DFT results

formula; symmetry; system; method; result; expt.
rhombohedral Ca3Ir3ZnGe4; R3m, #160; no spin; r2SCAN; V/N 20.0 Å^3/atom; -
Fe2O3; Cm; -; r2SCAN; V/N 11.0 Å^3/atom; Fe2O3 (R-3c): volume = 10.09 Å³/atom (diffraction)
cubic SmZn; Pm-3m, #221; -; PBE; bulk modulus K 56 GPa; -
perovskite KMgH3; -; -; r2SCAN; enthalpy of formation -0.36 eV/atom; -
CsSrSb; P4/nmm; -; PBE; "theoretical density 3.87 g/cm^3; cohesion energy 2.48 eV/atom"; -
tetragonal MgMn2Bi2; P42/nnm, #134; -; HSE06; bandgap calculated with the HSE06 hybrid functional 0.00 eV; -
hexagonal YBeNS; P63mc, #186; -; r²SCAN+rVV10; enthalpy of formation -1.70 eV/atom; -
orthorhombic Cs2NiAs2; Immm, #71; -; r2SCAN; "theoretical density 4.89 g/cm^3; formation energy ΔEcp relative to the most competing phases 67 meV atom⁻¹; cohesion energy 2.83 eV/atom; density of states at the Fermi level 0.28 per eV per atom"; -
monoclinic NaBC5; Pm, #6; -; r2SCAN; "modulus of elasticity in shear 81 GPa; Young modulus 199 GPa"; -
tetragonal Te; I4/mmm, #139; -; PBE; "theoretical density 6.58 g/cm^3; formation energy ΔEcp relative to the most competing phases 128 meV atom⁻¹; cohesion energy 2.29 eV/atom; density of states at the Fermi level 0.73 per eV per atom"; "Te (A8, P3121): density = 6.2 g/cm³ (293 K); Te (P3121): cohesive energy = 47 kcal/mol"
L21 Cu2HfAl; -; -; PBE; enthalpy of formation -0.33 eV/atom; -
tetragonal YOI; P4/nmm, #129; -; PBE; V/N 26.9 Å^3/atom; -